First-principles data

| formula | symmetry | system | method | remark | result | experiment |
|---|---|---|---|---|---|---|
| MoReSe₄ | P6̄m2 | at the lattice parameters of MoReS₄ | r²SCAN | doubtful | DOS within ~0.2 eV of E_F 0.490 states/eV per atom | - |
| MgPbAs₂ | P3m1 | - | GGA-PBEsol | - | DOS within ~0.2 eV of E_F 0.132 states/eV per atom | - |
| KCuNbN₂ | P4̄m2 | - | DFT-LDA | - | DOS within ~0.2 eV of E_F 0.499 states/eV per atom | - |
| rock salt TiN | - | under uniaxial strain of -0.5% in the [110] direction | GGA-PBE | - | DOS within ~0.2 eV of E_F 0.427 states/eV per atom; mean carrier speed at the Fermi energy 6.969 10⁵ m/s; E_strain 0.356 meV atom⁻¹; uniaxial stress σ (positive in tension) -2.212 GPa | - |
| MoRu | P3̄m1 | - | vdW-DF-cx | - | DOS within ~0.2 eV of E_F 0.914 states/eV per atom; mean carrier speed at the Fermi energy 4.431 10⁵ m/s | - |
| Cd3SnS2Te2 | P4/mmm | at 2 GPa | r²SCAN | - | DOS within ~0.2 eV of E_F 0.136 states/eV per atom | - |
| TiTaNbN₃ | Imm2 | shear strain of +1.2% between the [010] and [100] directions | GGA-PBE | - | DOS within ~0.2 eV of E_F 0.424 states/eV per atom | - |
| CsLaTi2Se6 | P-6m2 | - | AM05 | - | DOS within ~0.2 eV of E_F 0.367 states/eV per atom | - |
| ordered Ta₀.₅Nb₀.₅P | Pmm2 | - | DFT-LDA | - | DOS within ~0.2 eV of E_F 0.198 states/eV per atom | - |
| MnTiPSb | P3m1 | under 2 GPa pressure | AM05 | - | DOS within ~0.2 eV of E_F 0.664 states/eV per atom; mean carrier speed at the Fermi energy 2.587 10⁵ m/s; spin polarisation near the Fermi level -35.86 %; largest local spin magnetic moment μ_spin 2.339 μ_B | - |
| YCoC₂ | Amm2 | - | GGA-PBE | - | DOS within ~0.2 eV of E_F 0.400 states/eV per atom; mean carrier speed at the Fermi energy 2.296 10⁵ m/s | - |
| Bi₂FeAlO₆ | P4/mmm | - | GGA-PBE | - | DOS within ~0.2 eV of E_F 0.329 states/eV per atom; spin polarisation near the Fermi level -58.21 %; largest local spin magnetic moment μ_spin 2.158 μ_B | - |
| ZrPdSi₄ | Amm2 | - | GGA-PBE | - | DOS within ~0.2 eV of E_F 0.508 states/eV per atom | - |
| AgLi | P4/mmm | - | DFT-LDA | - | DOS within ~0.2 eV of E_F 0.300 states/eV per atom; mean carrier speed at the Fermi energy 9.278 10⁵ m/s; G_Hill 14.19 GPa; isotropic Young's modulus in the Voigt–Reuss–Hill (VRH) scheme 39.41 GPa; second-order elastic constant C11 59.90 GPa; second-order elastic constant C12 58.14 GPa | - |
| Ti3HfCN3 | R3m | - | LAK | - | DOS within ~0.2 eV of E_F 0.347 states/eV per atom | - |
| Li₄PbSiP₄ | Amm2 | - | GGA-PBEsol | - | DOS within ~0.2 eV of E_F 0.225 states/eV per atom | - |
| HgSbSe2 | R-3m | on the lattice of HgSbS2 | r²SCAN | - | DOS within ~0.2 eV of E_F 0.429 states/eV per atom; mean carrier speed at the Fermi energy 7.633 10⁵ m/s | - |
| RhCo | R3̄m | (112̄0)-plane biaxial strain: -3%, cell clamped out of plane | GGA-PBEsol | - | DOS within ~0.2 eV of E_F 1.244 states/eV per atom; mean carrier speed at the Fermi energy 3.632 10⁵ m/s; spin polarisation near the Fermi level -12.02 %; largest local spin magnetic moment μ_spin 1.548 μ_B; E_strain 46.82 meV atom⁻¹; half-trace of the in-plane stress tensor (compression negative) -21.86 GPa | - |
| Ta4OsFe2Ir | R-3m | - | GGA-PBEsol | - | DOS within ~0.2 eV of E_F 0.829 states/eV per atom; spin polarisation near the Fermi level 28.35 %; largest local spin magnetic moment μ_spin 1.704 μ_B | - |
| Zn₂Ge₂C₃ | R3m | - | LDA (VWN) | - | DOS within ~0.2 eV of E_F 0.160 states/eV per atom | - |
| CoCu | P3m1 | ε_biax = +1.5% in the (0001) plane | r²SCAN | - | DOS within ~0.2 eV of E_F 0.556 states/eV per atom; spin polarisation near the Fermi level -50.86 %; largest local spin magnetic moment μ_spin 1.939 μ_B | - |
| hcp Na | - | - | PW91 | - | DOS within ~0.2 eV of E_F 0.445 states/eV per atom; mean carrier speed at the Fermi energy 11.05 10⁵ m/s; Drude ħω_p (rms average over x, y and z) 6.173 eV; basal-plane Drude plasma energy ħω_p 6.146 eV; ħω_p,c 6.226 eV; orientation-averaged ρλ product 13.98 10⁻¹⁶ Ω m² | Na (Im-3m): plasma energy 5.7 eV (Drude fit to optical data), plasma energy 5.91 eV (from optical plasma edge, core polarisation neglected); Na (bcc, Im-3m): plasma energy 5.71 eV (optical) |
| ZrSeTe | P3m1 | - | PBE+D3(BJ) | - | DOS within ~0.2 eV of E_F 0.256 states/eV per atom; mean carrier speed at the Fermi energy 4.225 10⁵ m/s | - |
| NiAg₂ | Immm | - | rSCAN | - | DOS within ~0.2 eV of E_F 0.627 states/eV per atom; mean carrier speed at the Fermi energy 4.531 10⁵ m/s | - |
| Fe2CoNi | P4/mmm | - | r²SCAN | - | DOS within ~0.2 eV of E_F 0.856 states/eV per atom; mean carrier speed at the Fermi energy 3.447 10⁵ m/s; spin polarisation near the Fermi level -69.92 %; largest local spin magnetic moment μ_spin 3.260 μ_B | - |
| Ta₃Ti₂C₅ | C2/m | ε = +1.5% along [010], all other strain components zero | GGA-PBEsol | - | DOS within ~0.2 eV of E_F 0.302 states/eV per atom; E_strain 4.657 meV atom⁻¹; uniaxial stress σ (positive in tension) 10.00 GPa | - |
| TaNb₂W₄Al | P4/mmm | - | SCAN | - | DOS within ~0.2 eV of E_F 0.800 states/eV per atom | - |
| ordered Hf₀.₅Zr₀.₅N | P3̄m1 | under uniaxial strain of +1.5% in the [112̄0] direction | r²SCAN | - | DOS within ~0.2 eV of E_F 0.255 states/eV per atom; E_strain 3.723 meV atom⁻¹; uniaxial stress σ (positive in tension) 6.909 GPa | - |
| D022 TiAl₃ | I4/mmm | under 6 GPa pressure | DFT-LDA | - | DOS within ~0.2 eV of E_F 0.410 states/eV per atom; mean carrier speed at the Fermi energy 4.732 10⁵ m/s | - |
| Hf₂P | P6̄2m | (0001)-plane biaxial strain: +3%, cell clamped out of plane | GGA-PBE | - | DOS within ~0.2 eV of E_F 0.863 states/eV per atom | - |
| CrNbCSi | R3m | - | LAK | - | DOS within ~0.2 eV of E_F 0.390 states/eV per atom; mean carrier speed at the Fermi energy 4.902 10⁵ m/s; spin polarisation near the Fermi level -10.92 %; largest local spin magnetic moment μ_spin 2.111 μ_B | - |
| ordered In₀.₅Ga₀.₅P₀.₅Sb₀.₅ | P3m1 | at the lattice parameters of InGaAsSb | GGA-PBEsol | - | DOS within ~0.2 eV of E_F 0.164 states/eV per atom; mean carrier speed at the Fermi energy 3.377 10⁵ m/s | - |